{"formula": "hexagonal NaFeO2", "sg": "P6_3/mmc, #194", "xc": "r2SCAN+rVV10", "mean atomic volume [Å³/atom]": 10, "measured": "NaFeO2 (Pna21): volume 13.60 Å³/atom (diffraction)"}
{"formula": "MnTeO3", "sg": "Cc", "xc": "r2SCAN+U", "mean atomic volume [Å³/atom]": 16}
{"formula": "wurtzite HgTe", "xc": "r2SCAN meta-GGA", "mean atomic volume [Å³/atom]": 36, "measured": "HgTe (F-43m): volume 33.85 Å³/atom (diffraction)"}
{"formula": "Cr3S4-type FeTi2S4", "xc": "r2SCAN meta-GGA", "mean atomic volume [Å³/atom]": 17}
{"formula": "zavaritskite (BiOF)", "sg": "P4/nmm, #129", "xc": "r2SCAN meta-GGA", "mean atomic volume [Å³/atom]": 15, "measured": "volume 14.57 Å³/atom (diffraction)"}
{"formula": "orthorhombic TiNbF8", "sg": "Cmmm, #65", "xc": "HSE06 hybrid DFT", "mean atomic volume [Å³/atom]": 14}
{"formula": "monoclinic CsSn2IrS6", "sg": "C2/m, #12", "xc": "DFT (PBE)", "mean atomic volume [Å³/atom]": 30}
{"formula": "Ta9Si4B", "sg": "Fmmm", "xc": "r2SCAN meta-GGA", "mean atomic volume [Å³/atom]": 15}
{"formula": "tetragonal PdCu6Zn", "sg": "P4/mmm, #123", "xc": "r2SCAN meta-GGA", "mean atomic volume [Å³/atom]": 12}
{"formula": "monoclinic KAg3Se2", "sg": "C2/m, #12", "xc": "r2SCAN meta-GGA", "mean atomic volume [Å³/atom]": 24, "measured": "volume 23.98 Å³/atom (diffraction)"}
{"formula": "hexagonal NaLi2As", "sg": "P6_3mc, #186", "xc": "r2SCAN+rVV10", "mean atomic volume [Å³/atom]": 19}
{"formula": "triclinic Y6PtI10", "sg": "P-1, #2", "xc": "r2SCAN+rVV10", "mean atomic volume [Å³/atom]": 37}
{"formula": "NiScO3", "sg": "R3", "xc": "r2SCAN+U", "mean atomic volume [Å³/atom]": 10}
{"formula": "cubic AlF3", "sg": "P4_132, #213", "xc": "r2SCAN meta-GGA", "mean atomic volume [Å³/atom]": 12, "measured": "AlF3 (R-3c): volume 10.90 Å³/atom (diffraction)"}
{"formula": "monoclinic KV2O4", "sg": "C2/m, #12", "xc": "DFT (PBE)", "mean atomic volume [Å³/atom]": 14}
{"formula": "hexagonal EuClF", "sg": "P-62m, #189", "xc": "r2SCAN meta-GGA", "mean atomic volume [Å³/atom]": 19}
{"formula": "monoclinic GeP", "sg": "C2/m, #12", "xc": "r2SCAN meta-GGA", "mean atomic volume [Å³/atom]": 23, "measured": "volume 20.75 Å³/atom (90 K, diffraction)"}
{"formula": "cubic CuBeP", "sg": "F-43m, #216", "xc": "HSEsol", "mean atomic volume [Å³/atom]": 12}
{"formula": "orthorhombic Fr2Ta3O5Cl7", "sg": "Amm2, #38", "case": "spin-unpolarized", "xc": "rev-vdW-DF2", "mean atomic volume [Å³/atom]": 24}
{"formula": "trigonal SrFeZn2H8", "sg": "P-3m1, #164", "xc": "r2SCAN meta-GGA", "mean atomic volume [Å³/atom]": 9}
{"formula": "rhombohedral PbMgF6", "sg": "R-3, #148", "xc": "r2SCAN meta-GGA", "mean atomic volume [Å³/atom]": 14, "measured": "volume 13.88 Å³/atom (diffraction)"}
{"formula": "cubic LiRuGa2", "sg": "Fm-3m, #225", "xc": "DFT (PBE)", "mean atomic volume [Å³/atom]": 14, "measured": "volume 14.03 Å³/atom (diffraction)"}
{"formula": "hexagonal SrLa2Hg6", "sg": "P6/mmm, #191", "xc": "r2SCAN meta-GGA", "mean atomic volume [Å³/atom]": 27}
{"formula": "M-YTaO4", "xc": "r2SCAN meta-GGA", "mean atomic volume [Å³/atom]": 12, "measured": "YTaO4 (P2/c): volume 12.21 Å³/atom (diffraction)"}